Calculated properties

[PET-OMat-S (machine-learned potential)] UCdO4 (R-3m): volume = 13.0 Å³ per atom [lab value: UCdO4 (Cmmm): volume = 14.09 Å³/atom (diffraction)]
[PBEsol] Mn₃MoO₆ (R3̄, no. 148) (remark: doubtful: two programs disagree under PBEsol): reflectance at 589 nm = 29.79 %, refractive index at 589 nm = 2.029, extinction coefficient at 589 nm = 1.544, extinction coefficient at 193 nm = 1.119
[LDA] CoCuAl₄ (C2/m, no. 12): volume = 13.0 Å³ per atom
[AM05] Sc₂GaAl₃ (R3̄m, no. 166): energy of formation = -0.52 eV per atom
[HSE06] Y₃Sc₃Ga₂N₈ (R3m, no. 160): volume = 12.0 Å³ per atom
[vdW-DF2] Pd₅AuSb₃ (P6₃/mcm, no. 193), at a pressure of 2.5 GPa: density of states within about 0.4 eV of the Fermi level = 0.450 states/eV per atom
[WC] RbKHgSb (P6̄m2, no. 187) (remark: doubtful: it includes the strain energy of another functional's geometry): energy of formation = -0.32 eV per atom
[vdW-DF-C09] VSn₂Se₆ (C2/m, no. 12), uniaxially strained by +3% along [010], zero transverse strain: net moment = 0.13 μB per atom
[r²SCAN+D3(BJ)+SOC] La₅Cd₂Sn (I4/mcm, no. 140): density of states within about 0.4 eV of the Fermi level = 1.138 states/eV per atom
[MACE-MPA-0 (machine-learned potential)] Ti₂Cr₂C₃ (R3m, no. 160): energy of formation = -0.42 eV per atom
[PBEsol] Ge₅STe₄ (R3̄m, no. 166): volume = 24.3 Å³ per atom
[PBEsol] Zn₄SnTe₄Se (Cm, no. 8): energy of formation = -0.33 eV per atom